formula  symmetry  system  functional  remark  result  measured
CuAl2  Cmmm  -  PET-OMAD-S (machine-learned potential)  -  V/N 14.1 Å^3/atom  CuAl2 (I4/mcm): volume 14.96 Å³/atom (diffraction)
ordered Sn0.5Ge0.5Bi2S4  C2/m  2D sheet, 2-layer-thick film  HSE06  -  CBM depth below vacuum 5.23 eV  -
S3Sb2  R-3m  -  LDA  doubtful: the gap is so narrow that the bands may be crossed or inverted  calculated bandgap energy 0.12 eV  S3Sb2 (Pnma): band gap 1.7 eV (0 K)
HfSSe  P-3m1  -  PBE  -  calculated maximum bandgap in the neighbourhood of the Fermi energy 0.338 eV; calculated energy of the lowest unoccupied state relative to the highest occupied state 0.338 eV  -